C2H10F4MoN2O2 (P-1): calculated and measured properties

Volume: calculated: r²SCAN+U+rVV10 8.72 Å³/atom | expt.: 9.15 Å³/atom (100 K, diffraction)